First-principles data

1. wurtzite HgSe: PET-MAD-S 1.6 (machine-learned potential) V/N 29.8 Å³ per atom [measured: HgSe (F-43m): volume = 28.15 Å³/atom (diffraction)]
2. MgGaF5 (space group C2/c, no. 15): GGA-PBEsol V/N 11.9 Å³ per atom
3. TaPt2Al2Ge (space group I4/mmm, no. 139): PET-OMat-S (machine-learned potential) V/N 15.6 Å³ per atom
4. chalcopyrite LiInTe2 (space group I-42d, no. 122): PET-OMAD-S+D3(BJ) (machine-learned potential) V/N 30.7 Å³ per atom